According to GGA-PBEsol, W2CrMn (Fm-3m) (on the lattice of Nb2CrMn) has an elastic Debye temperature of 373.7 K.
At the PET-OMat-S (machine-learned potential) level, Ti3Ag2Al (P4/mmm) shows a shear modulus (Hill average) of 43.82 GPa, a Young's modulus (Hill average) of 115.4 GPa, an elastic constant C11 of 141.7 GPa, an elastic constant C12 of 77.79 GPa, an elastic constant C13 of 89.42 GPa and an elastic constant C33 of 154.0 GPa.
At the HSE06@PBE level, a two-dimensional crystal of Sb2S3 (uniaxial strain of +1.6% parallel to the shortest primitive vector, no Poisson relaxation) shows an ionization potential of 5.92 eV.
According to PET-OMat-S (machine-learned potential), Sc2Al2GaN5 (R-3m) has a bulk modulus of 213 GPa.
According to TPSS, Al3SbAs2 (P-3m1) (ordered, space group P-3m1, 33% unlike pairs) has a density of states within about 0.4 eV of the Fermi level of 0.304 states/eV per atom.
According to PET-OMat-S (machine-learned potential), Co5RuAl6 (Cmmm) has a lowest optical phonon at the zone centre (negative if imaginary) of 151.2 cm⁻¹.
According to GGA-PBEsol, Pd3Zn (Cmmm) has a transverse speed of sound in a polycrystal of 2.289 km/s and an elastic Debye temperature of 316.7 K.
At the HSE level, In2Ga4AsPSb4 (Cm) shows a calculated band gap of 0.00 eV.
According to HSE06+D3, Zr5SSe9 (P3m1) (-1% biaxial strain in the (0001) plane) has a strain normal to the (0001) plane of 0.421 %.
At the r²SCAN level, IrAgS4 (P2/m) shows a shear modulus (Hill average) of 45.05 GPa, a Young's modulus (Hill average) of 109.7 GPa, a Poisson's ratio (Hill average) of 0.218, a longitudinal speed of sound in a polycrystal of 4.459 km/s and a transverse speed of sound in a polycrystal of 2.678 km/s.
According to HSE, CaAgZnSi2 (F222) (I-4m2-type ordering) has a density of states within about 0.4 eV of the Fermi level of 0.167 states/eV per atom.
According to r²SCAN, Li4SnS4 (I-42m) has a bulk modulus of 23 GPa.
According to PBEsol+DMFT, CoNiAgSb4 (C2/m) has a largest lasting moment of a d shell in the paramagnet of 0.204 μB, a largest instantaneous moment of a d shell of 1.367 μB and a mass enhancement of the quasiparticles of 1.220.
According to r²SCAN, CoNiPt6 (I4/mmm) has a density of 18.64 g/cm³, a mean distance to the nearest neighbour of 2.650 Å, a lattice constant a of 3.876 Å, a lattice constant c of 15.28 Å and a mean distance from the Co site to its 12 nearest neighbours of 2.660 Å.
At the HSE level, CsCuSe (Cmcm) shows a volume of 37.6 Å³ per atom.
According to GFN1-xTB (tight binding), W2Mo2SSe7 (P3m1) (remark: doubtful: it relaxed to a cell whose proportions differ from the given one's by over 8%) has a hole mass (harmonic mean over directions) of 0.899 m_e.
At the HSE level, Ti4O5 (I4/m) shows a volume of 9.9 Å³ per atom.
At the GGA-PBEsol level, Eu3Mg4Y (P4/mmm) shows a net magnetic moment of 2.69 μB per atom.
At the LDA level, Sc4BiSe3 (Pmmm) (+2.4% uniaxial strain along [010]) shows a calculated band gap of 0.00 eV.
At the r²SCAN level, ScRhPtSn (I-4m2) ((110) in-plane biaxial strain of +4.5%, no out-of-plane cell relaxation) shows a density of states within about 0.2 eV of the Fermi level of 0.482 states/eV per atom, a mean Fermi velocity of 2.738 10⁵ m/s, an energy relative to the unstrained cell of 75.68 meV/atom and a mean in-plane stress, positive in tension of 14.29 GPa.
According to r²SCAN, Al3Cu4 (I4/mmm) has a volume of 12.8 Å³ per atom.
Experimentally, Ca2MgWO6 (P21/c) has a volume of 11.60 Å³/atom (293 K, diffraction). According to SevenNet-l3i5 (machine-learned potential), double perovskite Ca2MgWO6 has a volume of 12.1 Å³ per atom.
According to GGA-PBEsol, Ta5VCo10 (Immm) (-1.5% biaxial strain in the (001) plane) has a density of states within about 0.4 eV of the Fermi level of 0.966 states/eV per atom, a largest spin moment on one atom of 0.000 μB and a mean in-plane stress, positive in tension of -5.782 GPa.
According to LDA, CS2 (P42/mnm) (under an applied pressure of 4 GPa) has a calculated band gap of 1.42 eV.